DFT results

With r2SCAN+D4, we obtain for β-tellurium(IV) oxide (remark: without LO-TO splitting) a highest optical phonon frequency at Γ of 758 cm-1. In the lab, TeO2 (P41212) shows a highest zone-centre phonon of 786 cm⁻¹ (at 85 K, by Raman scattering, on a single crystal).

Calculations on hexagonal Mo2Ti3Si3N [P63/mcm] with PBEsol, at 300 K with vibrations yield a PBEsol volume at room temperature including vibrational effects of 13.30 Å³ per atom.

Calculations on Sr5(AsO4)3Cl [P63/m] with r²SCAN (remark: without LO-TO splitting) yield a highest optical phonon frequency at Γ of 881 cm-1.

With r²SCAN, we obtain for CuPaCl6 [P1] (no spin) a computed E_gap of 1.21 eV.

With r2SCAN+rVV10, we obtain for orthorhombic BiAu2Cs4P [Amm2] a ν_NQR of the highest-frequency ²⁰⁹Bi line of 63.1 MHz.

Calculations on rhombohedral In2MgSe2S2 [R-3m] with r2SCAN+rVV10 yield a net magnetic moment μ of 0.00 μ_B/atom.

Calculations on rhombohedral SnCs2GeCl6 [R3m] with r2SCAN+rVV10 (remark: without LO-TO splitting) yield a highest optical phonon frequency at Γ of 285 cm-1.

With r2SCAN+rVV10, we obtain for tetragonal Cs2SeBr2Cl4 [I4/mmm] a formation energy per atom of -1.33 eV atom⁻¹.

Calculations on triclinic Nb2O2Br3Cl [P1] with HSE yield a computed E_gap of 1.84 eV.

Calculations on triclinic Li3La7B8O24 [P1] (gap: HSE06, wavelength: 266, thickness: 500) with an independent-particle absorption spectrum (r2SCAN, shifted to HSE06's gap) yield a computed energy of the absorption threshold above the fundamental gap of 0.15 eV, a refractive index n (λ = 266 nm) of 1.92 and a double refraction for 266 nm light of 0.082.

Calculations on NaMg3N [P63/mmc] with GGA-PBEsol yield a ρ_el-ph (T = 300 K, lowest-resistivity direction) of 27.19 μΩ·cm, a ratio of the resistivity along the least conductive direction to that along the most conductive of 1.97, an electron-phonon resistivity at 77 K in the Ziman approximation of 6.11 μΩ·cm, a phonon-limited TCR at room temperature of 0.38 % per K, a τ_Drude(300 K) of 10.9 fs and a plasma frequency (PBEsol) of 3.33 eV.

Calculations on monoclinic Pb2BrF3 [C2/m] with HSE yield a computed E_gap of 4.61 eV.

With r²SCAN, we obtain for tetragonal MgClF (magnesium chloride fluoride) [P4/nmm] a formation energy per atom of -2.83 eV atom⁻¹.

Calculations on MgIn2 [P4/mmm] with r2SCAN, from the optical spectrum yield a conduction-electron plasma energy of 7.82 eV.

With isotropic Eliashberg theory in PBEsol, we obtain for cubic TlB6 [Pm-3m] a superconducting transition temperature from isotropic Eliashberg theory of 4.1 K.

With r2SCAN+rVV10, we obtain for orthorhombic BiAgBr4 [Imma] a formation energy per atom of -0.67 eV atom⁻¹.